Computed values

With PBE, we obtain for LaAl2Ge2 in P-3m1 (-1% uniaxial strain along [0001]) a N(E) within ~0.2 eV of EF of 0.348 states/eV per atom, an elastic strain energy of 0.558 meV/atom and a longitudinal stress in uniaxial tension (+) or compression (−) of -0.844 GPa.
With CHGNet 0.3.0 (machine-learned potential), we obtain for Li in Fm-3m a mean atomic volume of 20.6 Å³ per atom. In experiments on it, the volume is 21.35 Å³/atom (diffraction).
Calculations on VNb2N3 in P-6m2 with PBEsol yield a calculated electronic band gap of 0.00 eV.
With LDA, we obtain for HfNiSi in F-43m an electron effective mass of 0.59 m_0.
Calculations on rutile SnO2 ((001) biaxial strain, ε = +1.5%) with PBEsol yield a strain along the (001) plane normal of -1.000 %.
With PBEsol, we obtain for w-AlN (ε_[11-20] = +1.5%, uniaxial) an arithmetic mean of the Voigt and Reuss shear moduli of 118.4 GPa, a Young's modulus E in the Hill approximation of 295.6 GPa, an elastic strain energy of 2.226 meV/atom, a longitudinal stress in uniaxial tension (+) or compression (−) of 4.559 GPa and a Voigt-Reuss-Hill Poisson ratio ν_VRH of 0.248. Measurements on unstrained AlN (P63mc) find a shear modulus of 127 GPa (ceramic) and a Poisson's ratio of 0.24 (ceramic, substrate material). Measurements on unstrained AlN (hexagonal, P63mc) find a Young's modulus of 350 GPa (ceramic, approximate).
With PBE, we obtain for stishovite (SiO2) in P42/mnm (+2% uniaxial strain along [110], other dimensions held) a calculated electronic band gap of 5.12 eV. Measurements on unstrained SiO2 (P42/mnm) find an optical gap of 8.75 eV (single crystal, 290 K, optical absorption threshold).
With PBE+D3, we obtain for γ-CuBr in F-43m (at 0.5 GPa) a calculated minimum direct band gap of 0.998 eV. In experiments on CuBr (zincblende, F-43m) at ambient pressure, the band gap is 3.1 eV.
With PBEsol, we obtain for marcasite-type FeSe2 in Pnnm an isotropic average of the lattice thermal conductivity tensor at 300 K of 29.92 W/m·K and an isotropic average of the lattice thermal conductivity tensor at 300 K in the absence of isotopic disorder of 35.52 W/m·K. Measurements on it find a thermal conductivity of 7.96 W/(m K) (polycrystal, 99.7% dense, 300 K, less the electrons' part, laser flash).
Calculations on AlBP2 in R3m (-1.5% biaxial strain in the (11-20) plane) with PBE yield an elastic strain energy of 5.926 meV/atom and an avg. in-plane stress (+ = tension) of -3.948 GPa.
With PET-OMat-S (machine-learned potential), we obtain for LiPN2 in I-42d (pressurized to 10 GPa) an isotropic average of the lattice thermal conductivity tensor at 300 K of 58.26 W/m·K, a lattice thermal conductivity κ⊥ (normal to c) at 300 K of 56.24 W/m·K, a c-axis component of the lattice thermal conductivity tensor at 300 K of 62.29 W/m·K and an isotropic average of the lattice thermal conductivity tensor at 300 K in the absence of isotopic disorder of 61.38 W/m·K.
With GW (G0W0 from PBE), we obtain for rock-salt CsF in Fm-3m a calculated minimum direct band gap of 8.534 eV.
Calculations on B19 WIr in Pmma with PBE yield a mean atomic volume of 15.1 Å³ per atom. Experimentally, WIr (Pmma) has a volume of 14.78 Å³/atom (diffraction).
With PBEsol, we obtain for T2-MgAl2C2 (pressurized to 4 GPa) an a of 3.351 Å, a c of 5.694 Å, a crystallographic density Dx of 3.067 g/cm^3, a mean distance to the closest neighbouring atom of 2.085 Å, a distance from magnesium to the closest atom in its first coordination shell of 2.461 Å and a first-shell Mg bond distance (max.) of 2.775 Å. In the lab, MgAl2C2 (P-3m1) at ambient pressure shows a = 3.377, c = 5.817 Å (298 K, diffraction).
With PBEsol, we obtain for fcc Cu ((001) biaxial strain, ε = -1.6%) an electrical resistivity at 300 K of 1.6 μΩ-cm. As measured, unstrained Cu (fcc, Fm-3m) has a resistivity of 1.7 μΩ cm (bulk).
With PBEsol, we obtain for TaMo in P4/nmm (with the lattice vectors of WMo) an electrical resistivity at 300 K of 4.0 μΩ-cm.